## Au9InSn2 [P-6m2], +1.5% biaxial strain in the (0001) plane
PBEsol results
mean atomic volume: 20.3 A^3/atom

## HfZrPtS₆ [Cm, monoclinic]
r²SCAN+rVV10 results
mean atomic volume: 21.4 A^3/atom

## URh2Si2 [I4/mmm]
PBEsol results
mean atomic volume: 15.7 A^3/atom
experiment: volume 15.94 Å³/atom (diffraction)

## LaBi₂O₄Cl [P4/mmm, tetragonal], +1% equibiaxial strain in (001)
r²SCAN+rVV10 results
mean atomic volume: 17.8 A^3/atom

## CaTiGeO₅ [C2/c, monoclinic]
r²SCAN results
mean atomic volume: 12.2 A^3/atom

## LaNiRuSi₂ [P4/nmm, tetragonal]
PET-OMat-S (machine-learned potential) results
mean atomic volume: 17.0 A^3/atom

## La₂Co₂Ga [R-3m, rhombohedral]
r²SCAN results
mean atomic volume: 25.6 A^3/atom

## MgHg7S4Se4 [P3m1]
r²SCAN results
mean atomic volume: 27.5 A^3/atom

## Si₂CO₆ [C2, monoclinic], +1% equibiaxial strain in (001)
PBEsol results
mean atomic volume: 10.5 A^3/atom

## Zr₃TiN [Pm-3m, cubic]
MACE-MPA-0 (machine-learned potential) results
mean atomic volume: 18.2 A^3/atom

## C₁₆H₈Br₈GaS₄Se₈ [C2/c, monoclinic], +0.5% uniaxial deformation along [001]
r²SCAN+D3(BJ) results
mean atomic volume: 18.8 A^3/atom
experiment: unstrained C16H8Br8GaS4Se8 (C2/c): volume 19.03 Å³/atom (293 K, diffraction)

## InAlBSb₃ [Cm, monoclinic], Cm atomic arrangement with 57% mixed pairs
PET-OMat-S (machine-learned potential) results
mean atomic volume: 27.7 A^3/atom

## YAgAl [Pnma, orthorhombic]
HSE12s results
mean atomic volume: 21.7 A^3/atom

## Zn₆S₃Se₂Te [R3m, rhombohedral]
MACE-MPA-0 (machine-learned potential) results
mean atomic volume: 22.8 A^3/atom

## Sc₂FeGa₄Sn₂ [I4/mmm, tetragonal]
PBEsol results
mean atomic volume: 18.5 A^3/atom

## TaAu [P4/mmm, tetragonal]
mBEEF results
mean atomic volume: 16.7 A^3/atom

## PdIn [Pm-3m, cubic], +3.6% equibiaxial strain in (110)
PET-OMat-S (machine-learned potential) results
mean atomic volume: 18.7 A^3/atom

## Nb2TiN3 [Immm], +3% biaxial strain in the (100) plane
PBEsol results
mean atomic volume: 10.5 A^3/atom

## WO₃ [Pbcn, orthorhombic]
PET-OMat-S (machine-learned potential) results
remark: doubtful
mean atomic volume: 14.3 A^3/atom
experiment: WO3 (P21/c): volume 13.22 Å³/atom (diffraction)

## BaTa₄S₆ [P4/mmm, tetragonal]
WC results
mean atomic volume: 19.4 A^3/atom

## Zn₆SSe₂Te₃ [Pm, monoclinic]
Stillinger-Weber (force field) results
mean atomic volume: 25.1 A^3/atom

## CaPtP [Pmc2₁, orthorhombic]
PBEsol results
mean atomic volume: 19.3 A^3/atom

## C₄H₄N₈O₂ [P2₁/c, monoclinic], +1.2% uniaxial deformation along [001]
HSE06+D3 results
mean atomic volume: 10.1 A^3/atom
experiment: unstrained C4H4N8O2 (P21/c): volume 10.03 Å³/atom (153 K, diffraction)

## PbMgS₂ [P3m1, trigonal], at a pressure of 4 GPa
AM05 results
mean atomic volume: 26.4 A^3/atom